Sr2H3B5O11 (C2): theory against experiment

Volume: calculated: r²SCAN 9.86 Å³/atom | lab: 9.86 Å³/atom (296 K, diffraction)